Computed values

| Crystal | Symmetry | Functional | Calculated electronic band gap [eV] | observed |
|---|---|---|---|---|
| Zn$_{2}$PN$_{3}$ | No. 36 | r²SCAN | 3.12 | band gap 3.8 eV (powder, 295 K, diffuse reflectance) |
| NaCuTe | P4/nmm | HSE06 | 1.64 | - |
| CsTiO(NO3)3 | P21 | r²SCAN | 2.83 | - |
| (OF$_{2}$)(PF$_{5}$)(F$_{2}$) | No. 1 | r²SCAN+rVV10 | 2.86 | - |
| KSbP2S6 | P1 | DD-r²SCANH with spin-orbit coupling | 3.47 | KSbP2S6 (P21): optical gap 2.9 eV (give or take 0.1, at room temperature, by diffuse reflectance, on a powder) |
| Mg$_{4}$HfN$_{4}$ | No. 2 | r²SCAN | 1.79 | - |
| YIrGe | No. 62 | r²SCAN | 0.00 | - |
| CaTa$_{2}$O$_{6}$ | No. 162 | HSE06 | 5.84 | CaTa2O6 (phase not stated): band gap 4.0 eV |